First-principles data

crystal & space group & observed & theory & remark & result \\
\hline
Li$_2$B$_2$O$_4$(OH)$_4$ & P2$_1$/c & - & HSE06 & - & theoretical E$_g$^dir 6.09 eV \\
YAuS$_2$ & P6$_3$/mmc & - & HSE06 & - & theoretical E$_g$^dir 3.18 eV; theoretical SOC-corrected band gap 2.54 eV; density 5.40 g/cm3; E$_{compound}$ − E$_{competing}$ phases 26 meV/atom \\
Cs3AsS4 & I-43m & - & HSE06 & - & theoretical E$_g$^dir 3.48 eV; theoretical SOC-corrected band gap 3.42 eV \\
Cu$_3$V$_2$O$_8$ & P-1 & density = 4.5 g/cm³ (mcbirneyite, calculated from X-ray cell) & HSE06 & - & theoretical E$_g$^dir 3.48 eV; density 4.21 g/cm3; E$_{compound}$ − E$_{competing}$ phases 6 meV/atom \\
BaZnCoF$_7$ & P2$_1$/c & - & r²SCAN+U & - & theoretical E$_g$^dir 2.15 eV \\
SbSBr & Pnma & band gap = 2.22 eV (SbSI type) & HSE06 & - & theoretical E$_g$^dir 2.57 eV \\
Ba$_2$Ru$_3$O$_{10}$ & C2/m & - & r2SCAN & - & theoretical E$_g$^dir 0.26 eV \\
Ba2P2Se6 & P21/c & - & HSE06 & - & theoretical E$_g$^dir 3.22 eV \\
alpha-GaO(OH) & Pnma & GaO(OH) (Pnma): band gap = 5.27 eV (film) & HSE06 & - & theoretical E$_g$^dir 5.47 eV \\
ordered PbHf$_{0.5}$Ti$_{0.5}$O$_3$ & I4mm & - & HSE06 & - & theoretical E$_g$^dir 3.87 eV \\
ZnAlCrO$_4$ & Imma & - & HSE06 & - & theoretical E$_g$^dir 5.15 eV; density 5.02 g/cm3; E$_{compound}$ − E$_{competing}$ phases 2 meV/atom \\
Ca2(O2)F2 & P-3m1 & - & HSE06 & - & theoretical E$_g$^dir 5.56 eV \\
Cu$_2$CdBr$_4$ & I-42m & - & HSE06 & - & theoretical E$_g$^dir 2.35 eV \\
MgZrN$_2$ & I4$_1$/amd & - & r²SCANh & - & theoretical E$_g$^dir 1.62 eV; density 5.24 g/cm3; E$_{compound}$ − E$_{competing}$ phases -123 meV/atom \\
Y$_3$CuGeSe$_7$ & P6$_3$ & - & HSE06 & - & theoretical E$_g$^dir 2.06 eV \\
ZnBe3Te4 & P-43m & - & HSE06 & - & theoretical E$_g$^dir 2.71 eV; theoretical SOC-corrected band gap 2.40 eV \\
SmCrTeO$_6$ & P-31c & - & PBE0 & 4f levels left out & theoretical E$_g$^dir 5.50 eV \\
CaV$_4$O$_9$ & P4/n & - & HSE06 & - & theoretical E$_g$^dir 4.03 eV; density 3.65 g/cm3; E$_{compound}$ − E$_{competing}$ phases 3 meV/atom \\
Ba4Mo3O10 & I4/mmm & - & r²SCAN+U & - & theoretical E$_g$^dir 0.89 eV \\
Ca$_3$SiBr$_2$ & Immm & - & HSE06 & - & theoretical E$_g$^dir 0.86 eV; theoretical SOC-corrected band gap 0.72 eV \\
wolframite InTaO4 & P2/c & - & HSE06 & - & theoretical E$_g$^dir 5.49 eV \\
Sr$_3$In(BO$_3$)$_3$ & R-3 & - & HSE06 & - & theoretical E$_g$^dir 5.77 eV; theoretical SOC-corrected band gap 5.63 eV \\
BaSF & Cmce & BaSF (C2/m): band gap = 2.7 eV (optical reflectance) & HSE06 & - & theoretical E$_g$^dir 3.37 eV \\
CuIn$_3$P$_2$Te$_2$ & P-4m2 & - & HSE06 & - & theoretical E$_g$^dir 0.81 eV \\